1. Cs2Sc4S5 (space group P-3m1), (0001) surface: r²SCAN+rVV10 E_surf 0.1 J/m2
2. cubic LiFe7Co16Sn7P (space group F-43m): r²SCAN, at 300 K with vibrations r2SCAN volume at 300 K including vibrational effects 13.02 Å^3/atom
3. cubic SrPd3Se4 (space group Pm-3n), neutral Se monovacancy, selenium-rich environment: DFT-r2SCAN formation energy E_f 2.3 eV
4. cubic Li5IrPt4In6 (space group F-43m): DFT-HSE06 computed band-gap energy 0.0 eV
5. Cd12Zn3InNTe15 (space group R3m): HSEsol formation energy from the elements -0.5 eV atom⁻¹
6. rhombohedral Li4AlO2 (space group R-3m): DFT-r2SCAN formation energy from the elements -1.6 eV atom⁻¹
7. BiAs (space group R-3c): r²SCAN+rVV10 interlayer slip barrier per unit area 1.21 meV/Å², interlayer sliding barrier (at the harder gap if there are two) 12.60 meV/Å²
8. tetragonal strontium oxide (space group P4/mnc): DFT-r2SCAN formation energy from the elements -2.9 eV atom⁻¹ [experimental value: SrO (NaCl type, Fm-3m): formation enthalpy = -592 kJ/mol (298 K)]
9. rhombohedral TlYSe2 (10-14) surface (space group R-3m): HSE06, as a correction to r²SCAN+rVV10 HSE06 depth of the valence band maximum below the vacuum level 4.19 eV, EA (HSE06) 2.58 eV
10. orthorhombic CrTi2N3 (space group Immm): DFT-r2SCAN formation energy from the elements -1.5 eV atom⁻¹
11. Ag2HgSnTeS3 (space group Cm), (001) surface: r²SCAN+rVV10 (remark: may be polar) E_surf 0.8 J/m2
12. tetragonal La2SnO (001) surface (space group P4/nmm): DFT-r2SCAN work function Φ 3.4 eV
13. orthorhombic CaAl2ThO6 (space group Pmc2_1): DFT-r2SCAN self-trapping energy EST of a hole 0.66 eV, position of the hole polaron level relative to the valence band edge 1.86 eV
14. tetragonal Pd7SbAs2 (001) surface (space group I4/mmm): RPA, on RPBE's structures RPA adsorption energy of OH 0.67 eV, RPA adsorption energy of O 1.51 eV, atomic oxygen adsorption energy minus OH adsorption energy within the random-phase approximation (RPA) 0.84 eV
15. trigonal LaZr2N3 (0001) surface (space group P-3m1): DFT-r2SCAN work function Φ 3.0 eV
16. cubic Ca3BiI3 (space group Pm-3m): DD-RSH-CAM with spin-orbit coupling offset of the lowest direct gap above the band gap calculated with DD-RSH-CAM 0.00 eV
17. tetragonal MgBeSe2 (space group I-42d), As atom occupying a Se lattice site: the study of a defect in DD-RSH-CAM (with r²SCAN's lattice and size correction) DD-RSH-CAM donor transition level below the conduction band minimum 2.91 eV, acceptor charge transition level (CTL) of the defect above EV in DD-RSH-CAM 1.81 eV, deepest defect level from the nearest band edge (DD-RSH-CAM) 1.81 eV
18. triclinic PbCe2ThGe4O16 (space group P1): DFT-HSE06 computed minimum direct band gap 2.73 eV
19. mcbirneyite (copper(II) orthovanadate): r²SCAN+U+rVV10 bulk modulus B0 89 GPa [experimental value: bulk modulus = 52 GPa (high-pressure synchrotron X-ray diffraction)]
20. Ba2ZnO2Te (space group P4/mbm): DFT-HSE06 computed minimum direct band gap 2.10 eV, computed band gap including spin-orbit coupling 1.82 eV
21. LiPd2ScTe2 (space group I-42d), (101) surface: DFT-r2SCAN non-dissociative H2 adsorption energy with the r2SCAN functional -0.30 eV
22. Hf6TiN8 (space group P-1): DFT-r2SCAN density 11.41 g/cm3, E_compound − E_competing phases 19 meV per atom, cohesive energy 7.30 eV atom⁻¹, total DOS at the Fermi energy 0.19 per eV per atom
23. trigonal ThB2O5 (space group P3_121): DFT-r2SCAN density 7.01 g/cm3, E_compound − E_competing phases -13 meV per atom, cohesive energy 7.26 eV atom⁻¹ [experimental value: ThB2O5 (monoclinic, C2/m): density = 5.53 g/cm³]
24. Al6HfTcSi16O42(O2)3 (space group P1): r²SCAN+rVV10 formation energy from the elements -2.9 eV atom⁻¹
25. hexagonal Ta3C2 (space group P6_3/mmc): DFT-r2SCAN formation energy from the elements -0.7 eV atom⁻¹
26. tetragonal lithium boron nitride (space group P4_2/mnm): DFT-r2SCAN cell volume per atom 9 Å^3/atom [experimental value: volume = 9.45 Å³/atom (diffraction)]
27. InGaO3 (space group Pnma): G0W0@r²SCAN (with r²SCAN's spin-orbit coupling added) computed G0W0+SOC direct band gap 4.01 eV, computed direct QP gap minus fundamental QP gap (G_0W_0, SOC included) 0.05 eV
28. orthorhombic aluminum phosphide (010) surface (space group Pbam), against: water: HSE06, as a correction to r²SCAN+rVV10 HSE06 depth of the valence band maximum below the vacuum level 6.15 eV, EA (HSE06) 3.54 eV
29. monoclinic HgPt4Te3 (001) surface (space group Pm): learned potential, on a structure that it relaxed and DFT didn't ΔE_H* (MLFF energy and relaxation, not DFT-relaxed) -0.04 eV
30. triclinic Ag8Al6RhHfF32 (space group P-1): DFT-r2SCAN cell volume per atom 13 Å^3/atom
31. triclinic MgAlBO4 (space group P1), N atom occupying an O lattice site: r²SCAN, against HSE06's band edges defect donor level below the conduction band edge 6.46 eV, acceptor level position above Ev 2.68 eV, N defect level depth (deepest level) 2.68 eV
32. BaLa2Ir2H12Te (space group C2/m): DFT-r2SCAN total magnetic moment per atom 0.0 Bohr magnetons per atom